First-principles data

* Cd4SiS6 in Cc, +1.5% shear strain between [010] and [001]: HSE06@PBE calculated band gap 2.5 eV; vs observed: unstrained Cd4SiS6 (monoclinic, Cc): band gap = 2.75 eV
* monoclinic lanthanum iridium gallium antimonide (La<sub>2</sub>Ir<sub>2</sub>Ga<sub>3</sub>Sb<sub>3</sub>) in Cm, no. 8, biaxial ε<sub>∥</sub> = -1%, (001) plane: rSCAN calculated band gap 0.0 eV
* TiSi5C6 in P31m: PBE calculated band gap 1.7 eV
* monoclinic gallium aluminum oxide (GaAlO<sub>3</sub>) in Cm, no. 8, biaxial ε<sub>∥</sub> = +1%, (100) plane: PBE0@PBE calculated band gap 5.6 eV; vs observed: GaAlO3 (alloy, R-3c): band gap = 6.45 eV (film, XPS energy-loss onset)
* SnSb<sub>2</sub>S<sub>2</sub>Te<sub>2</sub>, 2D sheet, strained +1% along both in-plane axes: HSE06@PBE calculated band gap 0.6 eV
* B4N3P in P-6m2: LDA calculated band gap 0.3 eV
* trigonal ordered In<sub>0.25</sub>Ga<sub>0.75</sub>N in P3m1, no. 156, (0001) in-plane biaxial strain of +1%, no out-of-plane cell relaxation: PBE0@PBE calculated band gap 2.2 eV; vs observed: In0.25Ga0.75N (alloy, wurtzite, P63mc): band gap = 2.71 eV (film, spectroscopic ellipsometry)
* orthorhombic SSeI<sub>4</sub> in Cmmm, no. 65, P = 2 GPa: rev-vdW-DF2 calculated band gap 0.4 eV
* trigonal Hg<sub>4</sub>Sn<sub>2</sub>S<sub>5</sub>Te in P3m1, no. 156, P = 2 GPa: r2SCAN calculated band gap 0.0 eV
* monoclinic Li<sub>2</sub>ZrO<sub>3</sub>, biaxial ε<sub>∥</sub> = -1.5%, (001) plane: HSE06@PBE calculated band gap 5.8 eV; vs observed: unstrained Li2ZrO3 (C2/c): smallest direct gap = 5.5 eV (powder, UV-vis diffuse reflectance)
* orthorhombic intermetallic WAl in Cmmm, no. 65, at the lattice parameters of NbAl: WC calculated band gap 0.0 eV
* KNaH2Te2 in Pm, +1.2% uniaxial strain along [010]: HSE06@PBE calculated band gap 2.9 eV
* cubic calcium magnesium rubidium fluoride (CaMgRb<sub>2</sub>F<sub>6</sub>) in Fm-3m, no. 225: PBEsol+D3 calculated band gap 6.6 eV
* rhombohedral ordered PbTe<sub>0.5</sub>S<sub>0.5</sub> in R-3m, no. 166, at the lattice parameters of In<sub>2</sub>TeS: r2SCAN calculated band gap 0.4 eV
* trigonal tin silicide (SnSi<sub>5</sub>) in P3m1, no. 156, biaxial ε<sub>∥</sub> = -0.5%, (0001) plane: PBE (remark: doubtful: the gap is so narrow that the bands may be crossed or inverted) calculated band gap 0.0 eV
* cubic indium aluminum oxide (InAlO<sub>3</sub>) in Pm-3m, no. 221: AM05 calculated band gap 0.0 eV
* orthorhombic Sb<sub>3</sub>N<sub>5</sub> in Cmcm, no. 63, ε = +2.4% along [001], all other strain components zero: AM05 calculated band gap 0.0 eV
* Ga3AlN4 in Pm, -2.25% biaxial strain in the (001) plane, other dimensions held: PBE+D3(BJ) calculated band gap 2.5 eV; vs observed: Al0.25Ga0.75N (alloy): optical gap = 4.2 eV (film, nanostructure, 10 K, approximate absorption edge, waveguide layer in GaN quantum dot heterostructure, photoluminescence excitation)
* tetragonal intermetallic AgAl<sub>3</sub> in P4/mmm, no. 123, at the lattice parameters of CuAl<sub>3</sub>: r2SCAN calculated band gap 0.0 eV
* orthorhombic vanadium tantalum silicide (VTaSi<sub>2</sub>) in Pmmm, no. 47: PBEsol calculated band gap 0.0 eV
* orthorhombic SnGe<sub>2</sub>SiO<sub>8</sub> in Imm2, no. 44: HSE06+D3(BJ) calculated band gap 3.6 eV
* trigonal cadmium mercury zinc sulfide (CdHgZn<sub>2</sub>S<sub>4</sub>) in P3m1, no. 156, biaxial ε<sub>∥</sub> = +2%, (0001) plane: r2SCAN calculated band gap 1.1 eV
* rhombohedral CsICl<sub>2</sub> in R-3m, no. 166: r2SCAN calculated band gap 2.6 eV
* ordered Bi<sub>2</sub>Se<sub>0.5</sub>Te<sub>2.5</sub>, 2D sheet, -1% uniaxial strain along the shortest lattice vector: PBE calculated band gap 1.0 eV
* rhombohedral intermetallic Mg<sub>3</sub>Ag<sub>4</sub>In in R-3m, no. 166, biaxial ε<sub>∥</sub> = +1%, (0001) plane: vdW-DF2 calculated band gap 0.0 eV
* 10H-SiC in P3m1, at 15 GPa: PBE0@PBE calculated band gap 3.6 eV; vs observed: SiC (6H, P63mc) at ambient pressure: band gap = 3.05 eV (298 K)
* emplectite (CuBiS<sub>2</sub>), biaxial ε<sub>∥</sub> = +1.2%, (001) plane: PBE calculated band gap 0.4 eV; vs observed: unstrained CuBiS2 (Pnma): band gap = 1.65 eV
* W3MoSe4Te4 in Pmm2, +1% uniaxial strain along [001]: PBE0@PBE calculated band gap 1.7 eV
* hexagonal MoAsI in P-6m2, no. 187: LDA calculated band gap 0.0 eV
* trigonal WMoS<sub>2</sub>Se<sub>2</sub> in P3m1, no. 156, -1% uniaxial strain parallel to [11-20]: r2SCAN0 calculated band gap 1.5 eV; vs observed: WMoS2Se2 (alloy, P63/mmc): optical gap = 1.74 eV (nanostructure, UV-Vis absorbance)
* Zn2PbTe3 in P3m1: HSE06@PBE calculated band gap 1.4 eV
* matlockite-type BaFBr in P4/nmm, no. 129, +1.2% uniaxial strain parallel to [110]: HSE06 calculated band gap 6.1 eV; vs observed: unstrained BaFBr (P4/nmm): optical gap = 7.6 eV (excitation spectrum threshold)